Calculated properties

Ca₃Co₂O₆ (C2/c); r2SCAN+U; bulk modulus B: 143 GPa; vs experiment: Ca3Co2O6 (R-3c): bulk modulus 154 GPa (powder, 295 K, synchrotron XRD in a diamond anvil cell to 32 GPa)
HfNbMoZn (P4mm); r²SCAN; average imaginary part of the interband relative permittivity (800–2500 nm): 36
KLiRuBr₆ (P312); r2SCAN+rVV10; in-plane (ab) hole effective mass: 4.5 mₑ; effective mass of holes in the c direction: 5.2 mₑ
Y₂PdGa (P4/mmm); r²SCAN; ρλ along the worst axis: 22.8 ×10⁻¹⁶ Ω m²
Fr₃Ce(PO₄)₂ (P-3m1); r2SCAN+U; electron eff. mass (ab plane): 19 mₑ
LiSr2OsN4 (P21/m); HSE; max abs(m) in Os atomic spheres: 0.29 μ_B
CrTiTaO₆ (P-31c); r2SCAN+U; mean atomic spin moment of chromium including its induced spin density: 3 μ_B
Ho7PtI12 (R-3); r2SCAN+rVV10; occupation n_5d per Ho atom: 2.1; occupation n_5d per Pt atom: 8.6; centre of gravity of the occupied Pt 5d states with respect to the top of the valence band: -4.33 eV; occupation n_5p per I atom: 5.3; centre of gravity of the occupied I 5p states with respect to the top of the valence band: -4.60 eV